DFT results

Task: estimate the PBEsol result for rock-salt strontium sulphide.
Answer: volume 27 Å^3/atom
Experiment gives it a volume of 27.26 Å³/atom (diffraction).

Task: estimate the PBEsol result for ordered Sc0.5Ga0.5N (#156).
Answer: unit-cell edge length a 3.358 angstrom, c-axis length 5.222 angstrom, ρ 4.645 g/cm³, avg. NN distance r_NN 1.984 angstrom, distance from gallium to the closest atom in its first coordination shell 1.946 angstrom and longest Ga bond length in the first coordination shell 2.013 angstrom